Computed values

Task: estimate the LAK result for SrCaHf$_{2}$O$_{6}$ in #123.
Answer: calculated band gap 4.48 eV

Task: estimate the GW (G0W0@PBEsol) result for MgZn3O4 in P3m1 (+1% biaxial strain in the (0001) plane).
Answer: calculated band gap 2.53 eV
As measured, MgZn3O4 (alloy, P63mc) has a band gap of 3.83 eV (film, optical absorption).

Task: estimate the DFT-HSE06 result for GeSi$_{2}$O$_{6}$ in #21 ((001) in-plane biaxial strain of -2.25%).
Answer: calculated band gap 6.53 eV

Task: estimate the DFT-PBE result for SrPbTi$_{2}$O$_{6}$ in #25 (+3.6% axial strain in the [010] direction).
Answer: calculated band gap 2.10 eV
Experimentally, Pb0.5Sr0.5TiO3 (alloy) has an optical gap of 3.55 eV (film).

Task: estimate the PBEsol+U result for hafnium titanate (HfTiO$_{4}$) in #115.
Answer: calculated band gap 2.74 eV
When HfTiO4 (orthorhombic, Pbcn) is measured, the optical gap is 3.42 eV (nanostructure, nanocrystalline sputtered film, allowed indirect transition, optical transmission).

Task: estimate the PBEsol+U result for MgZnCo$_{4}$O$_{8}$ in #216.
Answer: calculated band gap 2.26 eV

Q: What does DFT-HSE06 give for ScIn2GaO6 in R3 (+2% uniaxial strain along [1-100])?
A: The calculated band gap is 3.99 eV.

Task: estimate the DFT-PBEsol result for Ba$_{2}$HfZrO$_{6}$ in #123.
Answer: calculated band gap 3.28 eV

Q: What does DFT-r2SCAN give for Rb$_{2}$KInF$_{6}$ in #225?
A: The calculated band gap is 6.27 eV.

Q: What does r²SCAN0 give for epsilon-iron monosilicide in #198 (under an applied pressure of 16 GPa) (remark: doubtful: the step to a band edge, which was taken from another method's bands, may not hold here)?
A: The calculated band gap is 2.38 eV.
In the lab, FeSi (cubic, P213) at ambient pressure shows a band gap of 0.06 eV (single crystal, electrical resistivity).

Task: estimate the DFT-HSE06 result for cristobalite-type aluminium phosphate in #82.
Answer: calculated band gap 7.44 eV
When AlPO4 (phase not stated) is measured, the optical gap is 8.1 eV.

Q: What does DFT-HSE06 give for Sc$_{2}$GaAlO$_{6}$ in #187 (-1.6% axial strain in the [0001] direction)?
A: The calculated band gap is 5.09 eV.

Task: estimate the rev-vdW-DF2 result for W$_{2}$S$_{3}$Te in #44 (+1% axial strain in the [100] direction).
Answer: calculated band gap 0.41 eV

Task: estimate the optB86b-vdW result for Cu$_{2}$Pt in #155.
Answer: calculated band gap 0.00 eV

Q: What does PBE0@PBE give for AlB$_{2}$N$_{3}$ in #42 (under an applied pressure of 1 GPa)?
A: The calculated band gap is 4.68 eV.

Task: estimate the vdW-DF-cx result for TlGaSb$_{2}$ in #115.
Answer: calculated band gap 0.00 eV

Task: estimate the DFT-PBEsol result for AuAg$_{3}$In$_{3}$Ga in #38 ((010) in-plane biaxial strain of -3%).
Answer: calculated band gap 0.00 eV

Q: What does HSE06@PBE give for a two-dimensional structure of tungsten disulfide (WS$_{2}$) (biaxial strain ε$_{∥}$ = +2%)?
A: The calculated band gap is 1.87 eV.

Q: What does HSE06@PBE give for 19H-silicon carbide ((0001) in-plane biaxial strain of +3%)?
A: The calculated band gap is 2.71 eV.
In experiments on unstrained SiC (hexagonal, P63mc), the band gap is 3.26 eV.

Task: estimate the DFT (LDA) result for Sb$_{4}$S$_{3}$Te$_{3}$ in #12 ((001) in-plane biaxial strain of +2%).
Answer: calculated band gap 0.00 eV

Task: estimate the DFT-PBE result for BST50 (BaSrTi$_{2}$O$_{6}$) in #225 (under an applied pressure of 7.5 GPa).
Answer: calculated band gap 1.90 eV
Measurements on Ba0.5Sr0.5TiO3 (alloy, Pm-3m) find an optical gap of 3.96 eV (film).

Q: What does DFT-r2SCAN give for WGe2SiO8 in P3m1?
A: The calculated band gap is 0.00 eV.

Task: estimate the HSEsol result for Pb2ScTaS6 in Pmma.
Answer: calculated band gap 0.99 eV

Q: What does HSEsol give for SiGe7 in Pmm2 (+0.75% shear strain between [100] and [010])?
A: The calculated band gap is 0.62 eV.